First-principles data

Within BEEF-vdW, B19 IrW (+3.38% shear, axes [001] and [100]) is found to have a near-Fermi-level density of states (DOS, window half-width ≈ 0.2 eV) of 0.653 states/eV per atom, an average electron speed at the Fermi level of 5.184 10⁵ m/s, an energy relative to the unstrained structure of 8.918 meV/atom and a shear stress component of 5.544 GPa. Ta2Sn2S6TeSe [Cm] was studied in PET-OMAD-S (machine-learned potential), where its min. optical phonon freq. at Γ (imag. as negative) equals 36.95 cm-1. Within BEEF-vdW, AgNiCo2 [P21/m] is found to have a near-Fermi-level density of states (DOS, window half-width ≈ 0.2 eV) of 1.052 states/eV per atom, a spin polarization P close to the Fermi level of -71.34 % and a maximum spin magnetic moment on a single atom of 1.706 μB. SnGe3Se3Te [Amm2] (-1% biaxial strain parallel to (100)) was studied in r2SCAN0, where its theoretical direct band gap equals 1.094 eV and its median optical transition energy equals 2.555 eV. Within MACE-MPA-0 (machine-learned potential), KBa2O6Br [Fm-3m] is found to have a ΔHf of -1.43 eV per atom. Within r2SCAN+D3(BJ), SnNbS2Se2 [P-3m1] is found to have a ΔHf of -0.76 eV per atom. W2AlC [P63/mmc] was studied in optB88-vdW, where its near-Fermi-level density of states (DOS, window half-width ≈ 0.2 eV) equals 0.673 states/eV per atom. magnesium zirconium trioxide (MgZrO3) [P4mm] (in the MgTiO3 lattice) was studied in r2SCAN, where its electron effective mass m* equals 0.43 m0. inverse perovskite Sr3GeO [Pnma] (uniaxial strain ε = -2.4% along [010]) was studied in PBEsol, where its atomic volume equals 24.9 A^3/atom. As measured, unstrained Sr3GeO (Pnma) has a volume of 25.73 Å³/atom (diffraction). NbCrF6 [P4/mmm] (non-spin-polarized) was studied in mBEEF, where its near-Fermi-level density of states (DOS, window half-width ≈ 0.2 eV) equals 1.286 states/eV per atom and its energy relative to the FM-initialized state equals 2991 meV per Cr atom. Within r2SCAN, AlP [F-43m] (on the lattice of AlAs) is found to have a static k value of 10.2. Experimentally, unstrained AlP (zincblende, F-43m) has a static permittivity of 9.8. Within SG4, La2NSF [C2/m] (remark: doubtful: it includes the strain energy of another functional's geometry) is found to have a ΔHf of -2.42 eV per atom.